Task: estimate the PBEsol result for Fe3Si (Fm-3m) (-1.6% uniaxial strain along [001]).
Answer: average volume per atom 10.5 A^3/atom
Experimentally, unstrained Fe3Si (Fm-3m) has a volume of 11.34 Å³/atom (diffraction).

Q: What does SevenNet-0 (machine-learned potential) give for Mn₂LuGe₂ (No. 69)?
A: The average volume per atom is 16.4 A^3/atom.

Task: estimate the PET-MAD-S 1.6 (machine-learned potential) result for Zn₃Sc₆Cd₂Mg (No. 65).
Answer: average volume per atom 20.4 A^3/atom

Q: What does r²SCAN+D3(BJ) give for AlGa₂N₂As (No. 156)?
A: The average volume per atom is 14.2 A^3/atom.

Task: estimate the PBEsol result for TaGaO₄ (No. 30).
Answer: average volume per atom 10.6 A^3/atom

Task: estimate the r2SCAN result for SrGeBr (No. 166).
Answer: average volume per atom 31.2 A^3/atom

Task: estimate the rMS-RPBEl result for AlIn₃N₃As (No. 156).
Answer: average volume per atom 17.6 A^3/atom

Task: estimate the HSE06 result for Hf2ZrTi3N6 (C2/m) (-1.6% uniaxial strain along [100]).
Answer: average volume per atom 10.4 A^3/atom